Formula, Symmetry, System, observed, Theory, Remark, Result
triclinic Sc₂InGaAl₄O₁₂, P1, -, -, revPBE, doubtful, mh* (harmonic average over directions) 5.256 m_0
MgSn2Pb2Se3Te2, Cm, -, -, mBJ, -, mh* (harmonic average over directions) 0.180 m_0
wulfenite (PbMoO4), I41/a, -, -, r2SCAN meta-GGA, -, mh* (harmonic average over directions) 1.346 m_0
hexagonal AlGa₂B₃N₃As₃, P6̄2m, -, -, PBEsol+D3(BJ), -, mh* (harmonic average over directions) 0.190 m_0
Mo2Se3Te, Cm, -, -, GLLB-SC, -, mh* (harmonic average over directions) 1.065 m_0
monoclinic WMoS₂Se₂, Cm, "two-dimensional crystal, 1 monolayer", -, r2SCAN+rVV10, -, mh* (harmonic average over directions) 0.497 m_0
α-quartz GeO₂, -, -, -, RPBE, doubtful, mh* (harmonic average over directions) 4.904 m_0
rhombohedral KAgLi₂Ta₂Nb₂O₁₂, R3, -, -, DFT (PBE), -, mh* (harmonic average over directions) 2.225 m_0
monoclinic W₂MoS₃Se₃, Cm, -, -, PBE+D3(BJ), -, mh* (harmonic average over directions) 0.764 m_0
rhombohedral Mg₂SiGeO₆, R3, -, -, revPBE+D3(BJ), doubtful: the cell isn't fully relaxed, mh* (harmonic average over directions) 2.364 m_0
tetragonal Cs₂Pb₂BrCl₅, I4/mmm, -, -, r2SCAN meta-GGA, -, mh* (harmonic average over directions) 0.211 m_0
rhombohedral YScCl₆, R3, -, -, PBE+D3(BJ), -, mh* (harmonic average over directions) 1.395 m_0; Hill shear modulus 7.26 GPa; isotropic Young's modulus in the Voigt–Reuss–Hill (VRH) scheme 18.76 GPa; elastic stiffness c11 35.04 GPa; elastic stiffness c12 18.31 GPa
Ga3Te2S, C2/m, -, -, r2SCAN+D3(BJ), -, mh* (harmonic average over directions) 0.490 m_0
MgAgAs-type LuNiSb, -, -, "hole mass = 1.2 m_e (300 K, density-of-states mass)", DFT (PBEsol), doubtful: the gap is so narrow that the bands may be inverted, mh* (harmonic average over directions) 0.240 m_0
CdGaAlTe4, C2, -, -, DFT (PBEsol), -, mh* (harmonic average over directions) 0.248 m_0
In4AlP5, R3m, -, -, r2SCAN meta-GGA, -, mh* (harmonic average over directions) 0.209 m_0
WMoTe4, Cm, -, -, r2SCAN+rVV10, -, mh* (harmonic average over directions) 1.339 m_0
monoclinic W₂MoS₄Se₂, Cm, "two-dimensional crystal, 2 layers thick", -, DFT-LDA, -, mh* (harmonic average over directions) 0.910 m_0
monoclinic Hf₂SSe₃, Pm, -, -, r2SCAN+rVV10, -, mh* (harmonic average over directions) 0.290 m_0
4H-GaSe, -, "two-dimensional crystal, 1 monolayer", -, revPBE+D3(BJ), -, mh* (harmonic average over directions) 3.137 m_0
monoclinic GeSiP₂, Cm, -, -, PBE+D3(BJ), -, mh* (harmonic average over directions) 0.317 m_0; Hill shear modulus 33.16 GPa; isotropic Young's modulus in the Voigt–Reuss–Hill (VRH) scheme 77.75 GPa
InGaAl2O6, Cm, -, -, DFT (PBEsol), -, mh* (harmonic average over directions) 0.949 m_0
tetragonal NaBiO₂, I4₁/amd, -, -, mBJ, -, mh* (harmonic average over directions) 0.280 m_0
rhombohedral Al₃InSb₃As, R3m, -, -, revPBE+D3(BJ), -, mh* (harmonic average over directions) 0.160 m_0